DFT results

With hybrid DFT (HSE06), we obtain for PbCo2Ge2 [P-3m1, trigonal] a formation energy per atom of 0.40 eV per atom.
With DFT (r2SCAN), we obtain for ordered Cd0.75Zn0.25S0.75Se0.25 [R3m, rhombohedral] a formation energy per atom of -0.83 eV per atom.
Calculations on Bi3Sr6IBr2 [C2/m, monoclinic] (biaxially strained by +4.5% in the (001) plane) with DFT (r2SCAN) (remark: without LO-TO splitting) yield a top zone-centre optical mode of 124 cm-1.
With DFT (r2SCAN), we obtain for Sc6Se3Te2O [C2/m, monoclinic] a formation energy per atom of -1.74 eV per atom.
Calculations on CuCaB [P-6m2, hexagonal] with DFT (r2SCAN) yield a DOS within ~0.2 eV of E_F of 0.687 states/eV per atom, a direction-averaged ω_p of 6.420 eV, an in-plane Drude plasma frequency of 7.568 eV, a ħω_p,c of 3.016 eV, an orientation-averaged ρλ product of 8.186 10⁻¹⁶ Ω m² and an in-plane ρλ product of 6.333 10⁻¹⁶ Ω m².
With PET-OMAD-S (machine-learned potential), we obtain for NaPt2Se3 [R-3m] a VRH shear modulus G of 14.57 GPa, an isotropic Young's modulus in the Voigt–Reuss–Hill (VRH) scheme of 38.24 GPa, a c11 of 83.80 GPa, a c12 of 30.16 GPa, a c13 of 22.04 GPa and a c33 of 31.29 GPa.
Measurements on BS (rhombohedral layered r-BS, R-3m) find a band gap of 3.1 eV (powder, 300 K, UV-visible absorption spectroscopy). With evGW0@r2SCAN, we obtain for boron monosulfide (BS) [P-3m1, trigonal] a computed band-gap energy of 3.58 eV.
As measured, unstrained BaO2 (I4/mmm) has a refractive index of 1.775 (at 589 nm, middle principal value). With DFT (PBEsol), we obtain for tetragonal barium peroxide (sheared by +3.6% between the [001] and [110] axes) a lowest zone-center optical phonon frequency (negative if imaginary) of 161.1 cm-1, an average high-frequency dielectric constant of 3.683 and a directionally averaged long-wavelength refractive index of 1.919.
With DFT-LDA, we obtain for SnPbK2As2 [P3m1, trigonal] an electron effective mass of 0.15 m_e.
With DFT-LDA, we obtain for Sc2AlC [P63/mmc] a formation energy per atom of -0.48 eV per atom.
Calculations on PdBaGe3 [I4mm, tetragonal] with optB88-vdW yield a cell volume per atom of 22.7 Å3/atom.
With BEEF-vdW, we obtain for Cu2MgBaP2 [P-3m1, trigonal] ((11-20)-plane biaxial strain: +1%, cell clamped out of plane) a DOS within ~0.2 eV of E_F of 0.080 states/eV per atom, an E_strain of 1.784 meV atom⁻¹ and a mean biaxial stress (tension positive) of 1.498 GPa.